First-principles data

Experimentally, Al0.8In0.2N (alloy, P63mc) has a band gap of 4.44 eV (film, in the basal plane, 300 K, spectroscopic ellipsometry). When InAl4N5 (I-4) is calculated with HSE06 hybrid DFT, the computed band gap is 4.16 eV.

When MoW₂Mn₆Si₃ (C2/m) is calculated with PET-OMat-S (machine-learned potential), the shear modulus (Hill average) is 123.2 GPa, the Young's modulus (Hill average) is 320.3 GPa, the highest zone-centre vibration of the computed cell is 343.5 cm⁻¹, the energy of mixing from WMn2Si and MoMn2Si in the P4/mmm structure is 0.596 meV/atom, the Poisson's ratio (Hill average) is 0.300 and the longitudinal speed of sound in a polycrystal is 6.578 km/s.